Calculated properties

Measurements on K2CaC2O6 (R-3m) find a = 5.38, c = 18.12 Å (bütschliite). r2SCAN+D4 gives rhombohedral K2CaC2O6 (space group R-3m) a lattice constant a of 5.372 angstrom and a c-axis lattice parameter of 17.880 angstrom. r2SCANh gives scheelite lithium gadolinium fluoride a lattice constant a of 5.200 angstrom and a c-axis lattice parameter of 10.951 angstrom. In the lab, CePO4 (P21/c) shows b = 7.016 Å (diffraction, on the paper's own axes). r2SCAN+D4 predicts that monoclinic cerium phosphate has a lattice constant a of 6.460 angstrom, a cell length b of 7.022 angstrom, a c-axis lattice parameter of 8.198 angstrom and an interaxial angle β of 126.37 deg. When GaVMn2 (Fm-3m) is measured, a = 5.914 Å (polycrystal, powder XRD). revPBE gives Heusler GaVMn2 a lattice constant a of 5.854 angstrom. r2SCAN0 predicts that CoGa2O4 (space group Imma) has a lattice constant a of 5.754 angstrom, a cell length b of 5.887 angstrom and a c-axis lattice parameter of 8.296 angstrom. OFR2 gives full-Heusler SnHfRu2 a lattice constant a of 6.376 angstrom. As measured, NiYSb (F-43m) has a = 6.312 Å (diffraction). r2SCAN+D3 gives half-Heusler NiYSb a lattice constant a of 6.295 angstrom. Experimentally, GaMo3 (Pm-3n) has a = 4.945 Å (A15). SCAN gives A15 GaMo3 (space group Pm-3n) a lattice constant a of 4.929 angstrom. r2SCAN+rVV10 gives hexagonal platinum boride (Pt2B) (space group P63/mmc) a lattice constant a of 2.915 angstrom and a c-axis lattice parameter of 10.312 angstrom. Experimentally, Cr2Nb (Fd-3m) has a = 6.99 Å. PBE predicts that cubic Laves phase Cr2Nb has a lattice constant a of 6.949 angstrom. Measurements on DyAs (Fm-3m) find a = 5.78 Å (NaCl type). rVV10 predicts that DyAs (space group Fm-3m) has a lattice constant a of 5.854 angstrom. Experiment gives EuVO4 (I41/amd) a = 7.236, c = 6.366 Å (powder XRD at ambient conditions). r2SCAN+rVV10 predicts that EuVO4 (space group I41/amd) has a lattice constant a of 7.216 angstrom and a c-axis lattice parameter of 6.349 angstrom. In experiments on Be3Al2Si6O18 (P6/mcc), a = 9.212, c = 9.187 Å (beryl, single crystal, anhydrous, synthetic, X-ray diffraction). LAK predicts that Be3Al2Si6O18 beryl has a lattice constant a of 9.228 angstrom and a c-axis lattice parameter of 9.194 angstrom. In the lab, Ti5Ge3 (P63/mcm) shows a = 7.56, c = 5.23 Å (D8_8). AM05 gives Ti5Ge3 (space group P63/mcm) a lattice constant a of 7.494 angstrom and a c-axis lattice parameter of 5.139 angstrom. Measurements on YbSe (Fm-3m) find a = 5.934 Å. revTPSS predicts that NaCl-type ytterbium monoselenide has a lattice constant a of 5.757 angstrom. Experimentally, LuN (Fm-3m) has a = 4.76 Å (powder). vdW-DF-cx predicts that rocksalt lutetium nitride has a lattice constant a of 4.715 angstrom. Measurements on V2Hf (Fd-3m) find a = 7.386 Å (cubic). PBE+D3 predicts that C15 V2Hf has a lattice constant a of 7.218 angstrom. In experiments on PbBr2 (Pnma), a = 8.068, b = 4.767, c = 9.466 Å (on the paper's own axes). rev-vdW-DF2 predicts that cotunnite-type lead bromide has a lattice constant a of 8.020 angstrom, a cell length b of 4.742 angstrom and a c-axis lattice parameter of 9.652 angstrom. When ZnFe2O4 (Fd-3m) is measured, a = 8.44 Å. PBE predicts that normal spinel zinc ferrite has a lattice constant a of 8.495 angstrom. Measurements on SnPtTi (F-43m) find a = 6.16 Å (diffraction). r2SCANh predicts that half-Heusler SnPtTi has a lattice constant a of 6.170 angstrom. Experiment gives Ni3S4 (Fd-3m) a = 9.48 Å. revPBE predicts that cubic trinickel tetrasulfide (Ni3S4) (space group Fd-3m) has a lattice constant a of 9.527 angstrom. As measured, Ni2ZrAl (Fm-3m) has a = 6.12 Å. r2SCAN+D4 gives Ni2ZrAl (space group Fm-3m) a lattice constant a of 6.070 angstrom. revPBE+D3 gives Ca2Ta2O7 (space group C2) a lattice constant a of 12.753 angstrom, a cell length b of 7.399 angstrom, a c-axis lattice parameter of 42.534 angstrom and an interaxial angle β of 95.67 deg. As measured, Ti2Ag (I4/mmm) has a = 2.95 Å (MoSi2 type (C11b)). vdW-DF-cx predicts that tetragonal intermetallic Ti2Ag (space group I4/mmm) has a lattice constant a of 2.901 angstrom and a c-axis lattice parameter of 11.872 angstrom. When GaS (P63/mmc) is measured, a = 3.587 Å (GaS type). rVV10 gives β-gallium(II) sulfide (space group P63/mmc) a lattice constant a of 3.654 angstrom and a c-axis lattice parameter of 15.527 angstrom. rev-vdW-DF2 predicts that L12 Au3Pd (space group Pm-3m) has a lattice constant a of 4.070 angstrom. LDA gives monoclinic magnesium thiogallate (MgGa2S4) (space group C2/c) a lattice constant a of 12.518 angstrom, a cell length b of 22.350 angstrom, a c-axis lattice parameter of 6.317 angstrom and an interaxial angle β of 108.84 deg. Experiment gives MnO (Fm-3m) a = 4.43 Å (cubic). MS2 gives rock-salt MnO (space group Fm-3m) a lattice constant a of 4.408 angstrom. Experimentally, NdB4 (P4/mbm) has a = 7.22, c = 4.103 Å (295 K, powder XRD). RPBE gives tetragonal neodymium tetraboride (NdB4) (space group P4/mbm) a lattice constant a of 7.281 angstrom and a c-axis lattice parameter of 4.147 angstrom. When Ca (Fm-3m) is measured, a = 5.57 Å (fcc, 298 K). HSE06 gives fcc calcium (space group Fm-3m) a lattice constant a of 5.595 angstrom. Experiment gives LiBa4Ga5Se12 (P-421c) a = 13.591, c = 6.515 Å (93 K, diffraction). revPBE+D3 gives tetragonal lithium barium gallium selenide (LiBa4Ga5Se12) (space group P-421c) a lattice constant a of 13.526 angstrom and a c-axis lattice parameter of 6.491 angstrom. When Na3AlF6 (P21/c) is measured, a = 5.392, b = 5.601, c = 7.756 Å (monoclinic alpha phase, powder, 5 K, P21/n setting, neutron diffraction, on the paper's own axes). vdW-DF2 gives monoclinic sodium hexafluoroaluminate (Na3AlF6) (space group P21/c) a lattice constant a of 5.452 angstrom, a cell length b of 5.668 angstrom, a c-axis lattice parameter of 9.555 angstrom and an interaxial angle β of 124.47 deg.